Benchmark for AsF5 (P63/mmc)

Volume: calculated: r²SCAN+rVV10 13.72 Å³/atom; rev-vdW-DF2 15.11 Å³/atom; r²SCAN+D4 14.15 Å³/atom; PET-MAD-S 1.6+D3(BJ) (machine-learned potential) 13.87 Å³/atom; DFT (r2SCAN) 14.74 Å³/atom; optB88-vdW 13.02 Å³/atom; optB86b-vdW 14.86 Å³/atom | measured: 15.42 Å³/atom (diffraction)